Within HSE06, the point defect Ga_{Mn} in tetragonal RbK₂Mn₂F₇ (I4/mmm) (1/4 substitution) (remark: not the ground state; doubtful) is found to have a computed largest energy gap near the Fermi level of 1.326 eV.
Within HSE06, the point defect Hᵢ[0] in monoclinic Cd₃ZnS₄ (Cc) (cell size N_atoms = 32) is found to have a computed largest energy gap near the Fermi level of 2.160 eV and a computed energy of the lowest unoccupied state relative to the highest occupied state of 0.000 eV.
The point defect V_{Te}[0] in tetragonal ScAgTe₂ (P-42₁m) (cell size N_atoms = 32) was studied in evGW0@r2SCAN, where its computed largest energy gap near the Fermi level equals 1.438 eV and its computed energy of the lowest unoccupied state relative to the highest occupied state equals 1.438 eV.
Within r²SCAN, monoclinic Na₂ZnO₂ (P2₁/c) is found to have a computed largest energy gap near the Fermi level of 2.049 eV and a computed energy of the lowest unoccupied state relative to the highest occupied state of 2.049 eV.
Within HSE06, the point defect Se_{Mg} in tetragonal MgC₂ (P4₂/mnm) (1/16 substitution) is found to have a computed largest energy gap near the Fermi level of 2.478 eV and a computed energy of the lowest unoccupied state relative to the highest occupied state of 2.478 eV.
Experiment gives undoped SiC (4H, P63mc) a band gap of 3.1 eV (298 K). Fe substituting for Si (site 2 of 2) in 4H-SiC (P63mc) (1 in 16) was studied in HSE06, where its computed largest energy gap near the Fermi level equals 2.352 eV and its computed energy of the lowest unoccupied state relative to the highest occupied state equals 2.352 eV.
Within RS-DDH, the point defect Y_{Sc}[0] (site 4 of 5) in monoclinic YSc₅AlN₇ (Cm) (cell size N_atoms = 28) is found to have a computed largest energy gap near the Fermi level of 0.996 eV and a computed energy of the lowest unoccupied state relative to the highest occupied state of 0.996 eV.
The point defect V_{Se}[0] (site 3 of 3) in orthorhombic Mo₂SSe₃ (Pmm2) (cell size N_atoms = 48) was studied in evGW@r2SCAN, where its computed largest energy gap near the Fermi level equals 1.143 eV and its computed energy of the lowest unoccupied state relative to the highest occupied state equals 1.143 eV.
monoclinic CaMgAsO₄F (C2/c) was studied in GW (G₀W₀@r2SCAN), where its computed largest energy gap near the Fermi level equals 7.454 eV and its computed energy of the lowest unoccupied state relative to the highest occupied state equals 7.454 eV.
chalcopyrite CuBSe₂ was studied in HSE06, where its computed largest energy gap near the Fermi level equals 2.420 eV and its computed energy of the lowest unoccupied state relative to the highest occupied state equals 2.420 eV.
Within HISS, monoclinic CuAsTe₃ (P2₁) (remark: doubtful) is found to have a computed largest energy gap near the Fermi level of 1.081 eV and a computed energy of the lowest unoccupied state relative to the highest occupied state of 1.081 eV.
Within optB88-vdW, orthorhombic Al₄PAsSb₂ (Amm2) is found to have a computed largest energy gap near the Fermi level of 0.723 eV and a computed energy of the lowest unoccupied state relative to the highest occupied state of 0.723 eV.
Experimentally, LaTaN2O (phase not stated) has an optical gap of 2.0 eV (powder, diffuse reflectance onset). orthorhombic LaTaN₂O (Fmm2) was studied in r²SCAN, where its computed largest energy gap near the Fermi level equals 1.185 eV and its computed energy of the lowest unoccupied state relative to the highest occupied state equals 1.185 eV.
As measured, undoped CuGeO3 (orthorhombic chain germanate, Pmma) has a band gap of 3.5 eV (optical absorption). Within HSE06+D3(BJ), the point defect Mg_{Cu} in orthorhombic CuGeO₃ (dopant: Mg, 12.5%) (remark: not the ground state) is found to have a computed largest energy gap near the Fermi level of 3.467 eV, a computed energy of the lowest unoccupied state relative to the highest occupied state of 3.467 eV, a cell spin magnetic moment of 7 μ_B and a highest spin moment of any atom of 0.779 μ_B.
Within LDA, the point defect Al_{In} in hexagonal Na₃Ca₃InP₄ (P6₃mc) (1/4 substitution) is found to have a computed largest energy gap near the Fermi level of 0.897 eV and a computed energy of the lowest unoccupied state relative to the highest occupied state of 0.897 eV.
Within GLLB-SC, monoclinic GeSeTe (C2) is found to have a computed largest energy gap near the Fermi level of 0.840 eV and a computed energy of the lowest unoccupied state relative to the highest occupied state of 0.840 eV.